* MgGd3O in R-3m: MACE-MPA-0 (machine-learned potential) average volume per atom 23.5 Å³ per atom
* Föppl-structure LiO: DFT (PBEsol) (remark: without LO-TO splitting) highest phonon wavenumber at q = 0 (without LO–TO splitting) 825 1/cm [lab value: highest zone-centre phonon 790 cm⁻¹ (powder, Raman)]
* rhombohedral SnS2 in R-3m: r2SCAN+rVV10 frequency of the highest optical mode at Γ in the computed cell 345.1 1/cm
* tetragonal ordered Ge0.5Si2Sn0.5C2 in I-4: DFT (PBEsol) elastic-constant Debye temperature TD 729.4 K
* orthorhombic SrCa2Ga4 in Immm: PET-OMAD-S (machine-learned potential) heat of formation -0.49 eV atom⁻¹
* Ba2Li2CoO2Se2 in I4/mmm: PET-OMat-S (machine-learned potential) (remark: doubtful: it relaxed to a cell whose proportions differ from the given one's by over 8%) average volume per atom 19.7 Å³ per atom
* triclinic FeN4 in P-1, (001) biaxial strain, ε = -1%: DFT (r2SCAN) electronic density of states near the Fermi level (within about 0.2 eV) 0.168 states/eV per atom, largest single-site spin moment (m_max) 0.000 Bohr magnetons, strain energy 3.052 meV atom⁻¹, half-trace of the in-plane stress tensor (compression negative) -6.662 GPa
* NaK2I3 in P-3m1: PET-OMat-S (machine-learned potential) heat of formation -1.51 eV atom⁻¹
* orthorhombic GaAlBSb3 in C2221: PET-MAD-S 1.6 (machine-learned potential) (remark: without LO-TO splitting) highest phonon wavenumber at q = 0 (without LO–TO splitting) 520 1/cm
* huanzalaite (MgWO4), (001) biaxial strain, ε = -0.8%: r2SCAN+rVV10 strain energy 1.239 meV atom⁻¹, half-trace of the in-plane stress tensor (compression negative) -2.318 GPa
* cubic ordered Cd0.75Zn0.25S in P-43m, P = 3 GPa: MS2 calculated smallest direct gap 1.683 eV
* monoclinic PbGe2Br6 in C2/m: LAK directional harmonic mean hole mass ⟨1/mh*⟩⁻¹ 5.553 m0
* β-ZrSi in Cmcm, +2.4% [010] uniaxial strain, lateral dimensions fixed: DFT (r2SCAN) lowest optical phonon frequency at Γ (imaginary shown as negative) 156.7 1/cm
* hexagonal Sr3BSbO3 in P63/mmc: PET-OMat-S (machine-learned potential) (remark: without LO-TO splitting) highest phonon wavenumber at q = 0 (without LO–TO splitting) 1185 1/cm
* orthorhombic Ga2Al2N3As in Cmm2: DFT (r2SCAN) lattice parameter a 6.673 Å, cell parameter along the b axis 6.785 Å, length of lattice vector c 4.731 Å, crystal density 4.811 g/cm3, mean NN distance 2.012 Å
* cubic FrCdCl3 in Pm-3m, under +0.75% shear between [110] and [001]: SG4 lowest optical phonon frequency at Γ (imaginary shown as negative) 44.50 1/cm, relative permittivity εr (electronic contribution, averaged over directions) 3.640, static refractive index n(0) averaged over directions 1.908
* cubic BaLaAuGa in F-43m: SCAN average volume per atom 29.2 Å³ per atom
* SrGaN in P4/nmm: DFT (LDA) (remark: without LO-TO splitting) highest phonon wavenumber at q = 0 (without LO–TO splitting) 689 1/cm
* rhombohedral ordered Ge0.8Sn0.2Te in R-3m: DFT (PBEsol) (remark: doubtful: the gap is so narrow that the bands may be crossed or inverted) calculated smallest direct gap 0.075 eV
* tetragonal ZrCuAg in P4/nmm, cell parameters taken from ZrPdAg: DFT (PBEsol) electronic density of states near the Fermi level (within about 0.2 eV) 0.508 states/eV per atom, ħω_p (directional average) 3.981 eV, free-carrier plasma energy in the ab plane 4.078 eV, free-carrier plasma energy in the c direction 3.780 eV, direction-averaged ρλ 15.13 10⁻¹⁶ Ω m², in-plane ρλ product 14.65 10⁻¹⁶ Ω m²
* Hf2N2S in P63/mmc: TASK average electron effective mass 0.43 m0
* tetragonal Zn2OS in I-42d: BEEF-vdW average electron effective mass 0.15 m0
* MgPb2SnS4 in P2/m, -1.2% uniaxial strain along [100]: PET-OMat-S (machine-learned potential) strain energy 0.683 meV atom⁻¹, stress along the uniaxial loading direction (positive for tension) -0.722 GPa
* tetragonal Ti5CuAl4 in P4/mmm: DFT (PBEsol) average volume per atom 15.4 Å³ per atom